With r2SCAN, we obtain for Al2NP (P-4m2) an average volume per atom of 14.8 Å^3/atom.
Calculations on PZT 50/50 (Pb2ZrTiO6) (Cm) ((010) biaxial strain, ε = -3%) with PBEsol yield an average volume per atom of 13.1 Å^3/atom.
With PBEsol, we obtain for In3NAsSb (P3m1) (+1% uniaxial strain along [1-100]) an average volume per atom of 25.5 Å^3/atom.
Calculations on Ga4As2BiP (I-4) ((110) biaxial strain, ε = -0.8%) with r2SCAN yield an average volume per atom of 23.8 Å^3/atom.
With PBEsol, we obtain for B2AsN (P-4m2) (under 4 GPa pressure) an average volume per atom of 9.2 Å^3/atom.
With PBEsol, we obtain for ScBiAs2O8 (Pnc2) an average volume per atom of 11.8 Å^3/atom.
Calculations on InGaTlSb3 (Cc) with r²SCAN+D4 yield an average volume per atom of 33.2 Å^3/atom.
With r2SCAN, we obtain for Nb3Al5As (C2) an average volume per atom of 16.4 Å^3/atom.
With rVV10, we obtain for WHfSe3Te (P3m1) an average volume per atom of 24.4 Å^3/atom.
With PBEsol, we obtain for B3As2Sb (Imm2) (uniaxial strain ε = +1.5% along [010]) an average volume per atom of 15.1 Å^3/atom.
Calculations on LaAgAu3In (R3m) with HSE06 yield an average volume per atom of 21.3 Å^3/atom.
With PBEsol, we obtain for PbCaS2 (R-3m) an average volume per atom of 24.2 Å^3/atom.
With HISS, we obtain for Sn3GeSi2 (Imm2) an average volume per atom of 27.1 Å^3/atom.
With HISS+SOC, we obtain for Ta2Ru2IrCo3 (C2/m) an average volume per atom of 13.3 Å^3/atom.
With HSE06, we obtain for Ga7As4Sb3 (R3m) (under 2 GPa pressure) an average volume per atom of 24.7 Å^3/atom.
Calculations on YTeCl (P4/nmm) with PET-OMat-S+D3(BJ) (machine-learned potential) yield an average volume per atom of 24.6 Å^3/atom.
With r2SCAN, we obtain for ordered In0.5Al0.5Sb (R3m) ((0001) biaxial strain, ε = -0.75%) an average volume per atom of 31.9 Å^3/atom.
Calculations on Mg4CdZnO6 (P2/m) with r2SCAN yield an average volume per atom of 10.0 Å^3/atom.
With LDA, we obtain for L12 ZnPt3 an average volume per atom of 14.3 Å^3/atom. When it is measured, the volume is 14.75 Å³/atom (diffraction).
Calculations on Sc3Au2Zn (P4/mmm) with r2SCAN yield an average volume per atom of 19.1 Å^3/atom.
Calculations on Ba2Au3Ga (Pmm2) with PBEsol yield an average volume per atom of 27.0 Å^3/atom.
Calculations on Li2Be2PBi (P4mm) with WC yield an average volume per atom of 16.0 Å^3/atom.
With BEEF-vdW, we obtain for Al3PAsSb (C222_1) (under 4.5 GPa pressure) an average volume per atom of 23.2 Å^3/atom.
Calculations on VRh3 (Pm-3m) with PET-OMAD-S (machine-learned potential) yield an average volume per atom of 13.2 Å^3/atom. In experiments on it, the volume is 13.66 Å³/atom (diffraction).
With PBEsol, we obtain for Ru2Rh4In5Ga (I4mm) (uniaxial strain ε = +1% along [110]) an average volume per atom of 15.8 Å^3/atom.
Calculations on zinc-blende cadmium selenide (F-43m) with SevenNet-l3i5 (machine-learned potential) yield an average volume per atom of 29.9 Å^3/atom. When CdSe (P63mc) is measured, the volume is 28.05 Å³/atom (diffraction).
Calculations on Bi12SnO20 (I23) (-3.6% uniaxial strain along [111]) with PBEsol yield an average volume per atom of 15.8 Å^3/atom.
Calculations on B1 indium(III) phosphide (uniaxial strain ε = -2.25% along [111]) with r2SCAN yield an average volume per atom of 20.6 Å^3/atom. As measured, unstrained InP (F-43m) has a volume of 25.41 Å³/atom (diffraction).
With HSE06, we obtain for MgYAl (P6_3/mmc) an average volume per atom of 23.6 Å^3/atom.
Calculations on Mg2ZnS3 (P-3m1) with r2SCAN yield an average volume per atom of 17.1 Å^3/atom.
With PET-MAD-S 1.6 (machine-learned potential), we obtain for Mg7In (P-6m2) an average volume per atom of 22.5 Å^3/atom.
With HSE06, we obtain for titanium arsenide (TiAs) (P6_3/mmc) (uniaxial strain ε = +1.5% along [11-20]) an average volume per atom of 17.0 Å^3/atom.